DFT results

SrPbTi2O6 [P4/mmm], -3% biaxial strain in the (001) plane, other dimensions held; HSE; calculated smallest valence-to-conduction band gap at the same k-point: 3.226 eV
24R-carborundum; optB88-vdW; calculated smallest valence-to-conduction band gap at the same k-point: 2.962 eV; vs lab value: SiC (3C, F-43m): smallest direct gap = 6.0 eV (298 K)
InGaAl2O6 [Cm], +1.5% biaxial strain in the (010) plane; HSE06@PBE; calculated smallest valence-to-conduction band gap at the same k-point: 4.494 eV
thortveitite-type indium digermanate, at 10 GPa; HSE06@PBE; calculated smallest valence-to-conduction band gap at the same k-point: 4.249 eV; vs lab value: In2Ge2O7 (C2/m) at ambient pressure: band gap = 4.43 eV
Li2TaNbO6 [R3]; GW (G₀W₀@PBE); calculated smallest valence-to-conduction band gap at the same k-point: 5.087 eV
Li4SrSe2I2 [P4/mmm], +3% shear strain between [001] and [100]; HSE06@PBE; calculated smallest valence-to-conduction band gap at the same k-point: 3.087 eV
Ga2AlAs3 [Imm2], +2% biaxial strain in the (001) plane, other dimensions held; HSE06@PBE; calculated smallest valence-to-conduction band gap at the same k-point: 1.308 eV
Cu2InAlO4 [P-3m1], on the lattice of Cu2GaAlO4; HSE; calculated smallest valence-to-conduction band gap at the same k-point: 3.514 eV
MgZn3O4 [P3m1], +4.5% uniaxial strain along [0001]; PBEsol0; calculated smallest valence-to-conduction band gap at the same k-point: 3.399 eV; vs lab value: MgZn3O4 (alloy, P63mc): band gap = 3.83 eV (film, optical absorption)
Au4NF [P-43m]; r2SCANh; calculated smallest valence-to-conduction band gap at the same k-point: 0.634 eV
Janus SnSSe [P3m1]; r2SCAN+rVV10; calculated smallest valence-to-conduction band gap at the same k-point: 1.614 eV
GeSnSe4, sheet, on the lattice of ZrSnSe4; HSE; calculated smallest valence-to-conduction band gap at the same k-point: 1.199 eV